First-principles data

Crystal	Space group	System	Method	Remark	Result	measured
WMoS4	R3m	neutral Li interstitial, 24-atom cell	LDA	-	calculated widest DOS gap near the Fermi level EF 0.682 eV; calculated HOMO-LUMO gap 0.000 eV	Mo0.5W0.5S2 (R3m): band gap 2.2 eV (nanostructure, 1 layer, 295 K, scanning tunnelling spectroscopy)
ordered HgSe0.5Te0.5	R3m	-	PBE+D3	-	calculated widest DOS gap near the Fermi level EF 0.201 eV; calculated HOMO-LUMO gap 0.000 eV	-
InScGa2O6 (indium scandium gallium oxide)	R3	aluminum substituting for scandium (Al(Sc)), on 1 of 4 sublattice sites	HSE06+D3(BJ)-ATM	-	calculated widest DOS gap near the Fermi level EF 4.501 eV; calculated HOMO-LUMO gap 4.501 eV	-
ordered Ga0.5Al1.5O3	R3	neutral oxygen monovacancy (V(O)) (site 1 of 2), periodic cell with 40 atoms	PBEsol	-	calculated widest DOS gap near the Fermi level EF 3.666 eV; calculated HOMO-LUMO gap 3.666 eV	Ga0.5Al1.5O3 (alloy, R-3c): band gap 7.88 eV (film, XPS energy-loss onset)
WSSe	P-3m1	biaxially strained by +1.5% in the ordered crystal's own (0001) plane	HSE06@PBE	-	calculated widest DOS gap near the Fermi level EF 1.197 eV; calculated HOMO-LUMO gap 1.197 eV	WSSe (P3m1): optical gap 1.84 eV (film, 1 layer, photoluminescence band centre)
In2Al2PAs3	R3m	neutral O interstitial, 32-atom cell	LDA	-	calculated widest DOS gap near the Fermi level EF 0.695 eV; calculated HOMO-LUMO gap 0.695 eV	-
ordered Sc0.5Al0.5N	Pmmm	neutral scandium monovacancy (V(Sc)), +1.6% biaxial strain in the (100) plane (cubic {110}), 64-atom supercell	r2SCAN+D3(BJ)	-	calculated widest DOS gap near the Fermi level EF 1.446 eV; calculated HOMO-LUMO gap 0.000 eV	-
ordered Mg0.5Zn0.5O	Cmmm	neutral oxygen monovacancy (V(O)) (site 2 of 2), periodic cell with 32 atoms	r²SCAN	-	calculated widest DOS gap near the Fermi level EF 2.360 eV; calculated HOMO-LUMO gap 2.360 eV	Mg0.5Zn0.5O (alloy, P63mc): band gap 4.5 eV (film)
Ta2O5 (tantalum oxide)	Cmmm	-	LAK	-	calculated widest DOS gap near the Fermi level EF 2.881 eV; calculated HOMO-LUMO gap 2.881 eV	Ta2O5 (phase not stated): band gap 4.0 eV
KRbAl2Ge2O8	P3	H substituting for O (site 3 of 4), 4.17% H	PBE	-	calculated widest DOS gap near the Fermi level EF 2.816 eV; calculated HOMO-LUMO gap 0.301 eV	-
AlOCl	Pmmn	phosphorus substituting for oxygen (P(O)), on 1 of 8 sublattice sites	r2SCAN+D4	-	calculated widest DOS gap near the Fermi level EF 3.163 eV; calculated HOMO-LUMO gap 0.706 eV	-
AgPS3	C2/m	neutral phosphorus interstitial (P(i)), periodic cell with 30 atoms	MS2	-	calculated widest DOS gap near the Fermi level EF 0.995 eV; calculated HOMO-LUMO gap 0.368 eV	-
MgZn5O6 (magnesium zinc oxide)	P3m1	-	r²SCAN	-	calculated widest DOS gap near the Fermi level EF 1.483 eV; calculated HOMO-LUMO gap 1.483 eV	-
rhombohedral B4C	-	-	r²SCAN	-	calculated widest DOS gap near the Fermi level EF 1.787 eV; calculated HOMO-LUMO gap 1.787 eV	band gap 2.09 eV (optical measurements)
Cs6Cl5Br	Cmmm	-	MS2	-	calculated widest DOS gap near the Fermi level EF 5.416 eV; calculated HOMO-LUMO gap 5.416 eV	-
ordered Ga0.5Al0.5P0.625As0.375	Cm	tin substituting for phosphorus (Sn(P)) (site 2 of 5), on 1 of 10 sublattice sites	r2SCAN0	doubtful	calculated widest DOS gap near the Fermi level EF 1.232 eV; total magnetization of the cell 0.000 μ_B; maximum site-projected spin moment 0.000 μ_B	-